Computed values

hexagonal close-packed Zn, +1% uniaxial strain along [0001] by PET-OMat-S (machine-learned potential) → cell volume per atom 15.1 A^3/atom [experimental value: unstrained Zn (P63/mmc): volume 15.21 Å³/atom (diffraction)]
Nb7Co6 in R-3m, +0.75% biaxial strain in the (0001) plane by DFT (PBE) → electronic density of states near the Fermi level (within about 0.4 eV) 1.113 states/eV per atom, total energy per atom referenced to zero strain 1.676 meV/atom, average in-plane stress (tensile positive) 2.650 GPa
Si3Ge2Sn in P3m1, No. 156, -0.5% biaxial strain in the (0001) plane by DFT (r2SCAN) → lowest ω_opt(Γ) (< 0 if imaginary) 60.75 1/cm
Nb2S3Se in P-6m2, No. 187, P-6m2 order with 20% unlike pairs by GFN1-xTB (tight binding) → electronic density of states near the Fermi level (within about 0.4 eV) 1.022 states/eV per atom, energy difference ΔE with respect to the P-6m2 arrangement having 15% dissimilar-atom pairs 16.06 meV/atom
Al4GaAs4Sb in R3m, No. 160, -0.8% biaxial strain in the (0001) plane by CHGNet 0.3.0 (machine-learned potential) → cell volume per atom 24.5 A^3/atom
Ba2Bi2O5 in P21/c, -1.2% biaxial strain in the (001) plane by BLYP → calculated energy gap 2.07 eV
ScTe in F-43m, No. 216 by PET-OMAD-S (machine-learned potential) → cell volume per atom 33.1 A^3/atom [experimental value: ScTe (P63/mmc): volume 24.71 Å³/atom (293 K, diffraction)]
Sc4Y3N7 in R-3m, No. 166, R-3m order with 14% unlike pairs by optB88-vdW (remark: doubtful: it includes the strain energy of another functional's geometry) → configurational energy (R3m ordering taken as zero) 1.391 meV/atom
alpha-SnCsBr3 by DFT (PBEsol) → cell volume per atom 38.6 A^3/atom
wurtzite AlP in P6_3mc, No. 186, +2% biaxial strain in the (0001) plane, other dimensions held by DFT (PBEsol) → lowest ω_opt(Γ) (< 0 if imaginary) 103.9 1/cm, mean electronic dielectric constant ε∞ 8.470 [experimental value: unstrained AlP (F-43m): electronic permittivity 7.5 (300 K)]
B2NP in R3m, +1% biaxial strain in the (0001) plane by PET-MAD-S 1.6 (machine-learned potential) → lowest ω_opt(Γ) (< 0 if imaginary) 308.3 1/cm
GaBP2 in P3m1, No. 156 by DFT (LDA) → bulk modulus K 116 GPa
InKS2 in R-3m, No. 166, on the lattice of KLuS2 by DFT (PBE) → average nearest-neighbour interatomic distance 2.831 angstrom, average distance from the In site to its 6 nearest neighbors 2.704 angstrom
SnSrO3 in Cmmm, No. 65, on the lattice of SrTiO3 by DFT (PBE) → average nearest-neighbour interatomic distance 2.137 angstrom, average distance from the Sn site to its 6 nearest neighbors 1.976 angstrom
Co2Pt2PbGe in P-6m2 by MACE-MPA-0 (machine-learned potential) (remark: without LO-TO splitting) → highest Γ-point phonon frequency 187 1/cm
Ru3Ta in Pm-3m, No. 221, +1.5% uniaxial strain along [110] by DFT (LDA) → cell volume per atom 14.1 A^3/atom